Calculated properties

Formula  Space group  Case  Theory  Remark  Computed band gap Eg [eV]  expt.
cesium hexabromouranate(IV) (Cs₂UBr₆)  Fm-3m  -  HSE06  doubtful  0.00  -
Hf₂ZrRhAu₂Al₃  Amm2  (010) facet, 17.4 Å thick layer  HSE06  -  0.00  -
MgNi₂Ga  -  (110) film, ca. 8 Å thick, outermost gallium exchanged for indium  HSE06  -  0.00  -
Hf₄TiC₂N₃  Immm  (010) facet, 9.0 Å thick layer  HSE06  -  0.00  -
SnPtS₂Se₂  Cm  sheet, thickness of 4 layers  HISS  -  0.76  -
CuPt-ordered GaP₀.₅As₀.₅  -  (11-20) facet, 3.9 Å thick layer  HSEsol  -  2.42  bulk GaP0.5As0.5 (alloy, F-43m): band gap = 2.0 eV (300 K)
UAg₂Tl₂Se₄  C2/m  (010) facet, 4.2 Å thick layer  LDA  -  0.00  -
Hf5AlPb2  I4/mcm  (101) surface, 4.9 Å film  HSE06  -  0.00  -
Ca₄Sb₂N  I4/mmm  (100) facet, 4.7 Å thick layer  LDA  -  0.00  -
TaTi₂SiC₄  P3m1  -  PBEsol  -  0.00  -
SrO2  Cmcm  (100) surface, 10.3 Å film  r2SCAN  -  2.98  -
Ac₂Cu₂O₂SeS  Imma  -  HSE06  -  2.60  -
ordered Sr₀.₅Ca₀.₅SnTe₂  P2/m  -  HSE06  -  1.58  -
RuCuZn₂  -  (110) film, ca. 8 Å thick  HSE06  -  0.00  -
Cu₂SnCl₆  R3  -  HSE06+D3  -  2.35  -
HgBiAs  -  (11-20) film, ca. 8 Å thick  HSE06  -  0.91  -
RbScO₂  I-42d  (110) facet, 10.5 Å thick layer  HISS  -  4.59  -
MgGaAlO4  Imma  -  DD-RSH-CAM  -  7.58  -
IrB  P-6m2  (11-20) surface, 13.6 Å film  r2SCAN  -  0.00  -
MgPtGa₃  I4mm  -  PBEsol  -  0.00  -
BaIn₂Ga  Amm2  -  HSEsol  -  0.00  -
Sr₂SbBr  I4₁/amd  -  LDA  -  0.93  -
HfSnS₃Se  Imm2  (110) facet, 10.4 Å thick layer  HSE06  -  1.72  -
Cd₃Zn₃S₄Se₂  C2  (100) facet, 18.1 Å thick layer  HSE12  -  2.90  -
Pd₂Ni  Immm  (010) facet, 9.2 Å thick layer  HISS  -  0.00  -
Sr₆Pt₂Au  P-31m  -  HSE06  -  0.00  -
Mg3Ga2Al  -  (010) film, about 7 Å thick ({001} on the underlying tetragonal axes)  LDA  -  0.00  -
Ba₂HgO₂Br₂  C2/m  -  HSE06  -  4.92  -
Ti₅ReMo₂  Pmm2  -  HSEsol  -  0.00  -
Cu8AgPd5In6Sn4  Pm  -  HSE06  -  0.00  -
LuBiO4  C2/c  -  HSEsol+SOC  -  2.25  -
VSn  P6/mmm  (10-10) facet, 12.5 Å thick layer  HISS  -  0.00  -